Task: estimate the r²SCAN result for B1 In1 P2 (R3m).
Answer: lowest optical phonon frequency at Γ (imaginary shown as negative) 96.74 cm-1

Task: estimate the optB86b-vdW result for Co3 Mo2 Ni3 (Pmmm).
Answer: calculated band gap 0.00 eV

Task: estimate the GGA-PBEsol result for Ag3 In1 Ni2 (P-6m2).
Answer: calculated band gap 0.00 eV

Q: What does GGA-PBE give for cubic SrF2 (Fm-3m) (-0.8% (110) biaxial strain)?
A: The calculated lowest direct bandgap is 7.155 eV.

Experimentally, unstrained Si3N4 (P31c) has an optical gap of 5.6 eV (powder, diffuse reflectance edge).
Task: estimate the r²SCAN result for α-Si3N4 (uniaxially strained by -1% along [1-100]).
Answer: calculated band gap 5.38 eV

Q: What does DFT-LDA give for ordered Cd0.4Mg0.6S0.6Se0.4 (R3m)?
A: The hole effective mass mh* harmonically averaged over directions is 0.455 m0.

Task: estimate the MACE-MPA-0+D3(BJ) (machine-learned potential) result for ordered AlSe0.75S0.25 (P3m1).
Answer: lowest optical phonon frequency at Γ (imaginary shown as negative) 32.17 cm-1

Q: What does HSE06@PBE give for ordered MgGe0.5Si0.5N2 (I-4) (at 5 gigapascals)?
A: The calculated band gap is 4.83 eV.

Task: estimate the PET-OMat-S (machine-learned potential) result for Hf1 N2 O1 Ti2 (I4mm) (-3% (001) biaxial strain).
Answer: volume 10.1 A^3/atom

Q: What does revTPSS give for CrB-type CaSi (Cmcm)?
A: The electronic DOS in a window of about ±0.2 eV centered on the Fermi energy is 0.443 states/eV per atom and the Fermi velocity averaged over the Fermi surface is 3.461 10⁵ m/s.

Q: What does PBE+D3(BJ) give for In4Ga4SSe7 (Pm)?
A: The hole effective mass mh* harmonically averaged over directions is 0.160 m0.

Task: estimate the GGA-PBEsol result for ordered Sn0.5Si0.5O2 (C2) (uniaxially strained by +1.6% along [010]).
Answer: volume 18.2 A^3/atom

Q: What does rSCAN give for Si4 W3 Zr1 (Cmc2_1)?
A: The electronic DOS in a window of about ±0.4 eV centered on the Fermi energy is 0.548 states/eV per atom.

Task: estimate the PBE0@PBE result for Al1 B3 N4 (Pm) (+1.8% shear deformation between [100] and [010]).
Answer: calculated lowest direct bandgap 5.711 eV

Q: What does r²SCAN give for In2AlN3 (Immm)?
A: The ΘD (elastic) is 607.4 K.

Task: estimate the r²SCAN+D3(BJ) result for ordered AlSe0.5S0.5 (P3m1) (+1.5% (0001) biaxial strain).
Answer: volume 23.7 A^3/atom

Task: estimate the r²SCAN+rVV10 result for Co3 Ge2 Ni2 Si3 (Cmmm).
Answer: electronic DOS in a window of about ±0.2 eV centered on the Fermi energy 0.326 states/eV per atom, DOS spin polarization near EF 6.70 % and largest single-site spin moment (m_max) 0.862 Bohr magnetons

Task: estimate the DFT-LDA result for Si1 Ti1 (P6_3/mmc).
Answer: volume 16.0 A^3/atom

Q: What does rev-vdW-DF2 give for Nb1 S2 Se6 W3 (P3m1) (+2.4% (0001) biaxial strain)?
A: The calculated band gap is 0.00 eV.

In experiments on In0.5Al0.5N (alloy, wurtzite, P63mc), the optical gap is 2.56 eV (film, sputtered on sapphire, degenerate n-type 10^20-10^21 cm-3, Burstein-Moss shifted).
Task: estimate the PW91 result for ordered In0.5Al0.5N (Pna2_1).
Answer: calculated lowest direct bandgap 1.746 eV

Task: estimate the rev-vdW-DF2 result for Re1 S1 Te1 (R3m) (+2% biaxial strain in (0001), no Poisson relaxation).
Answer: electronic DOS in a window of about ±0.2 eV centered on the Fermi energy 0.902 states/eV per atom and Fermi velocity averaged over the Fermi surface 2.534 10⁵ m/s

Q: What does GLLB-SC give for Ca3 Cd1 Cl12 Rb4 (Im-3m)?
A: The calculated lowest direct bandgap is 7.703 eV.

When PbZr0.5Ti0.5O3 (alloy) is measured, the bulk modulus is 76 GPa (ceramic, sample possibly porous).
Task: estimate the GGA-PBEsol result for ordered PbZr0.5Ti0.5O3 (P4/mmm).
Answer: B0 179 GPa

Q: What does r²SCAN+rVV10 give for Mo1 N2 Ta1 (P-6m2) (at 4 gigapascals)?
A: The calculated band gap is 0.00 eV.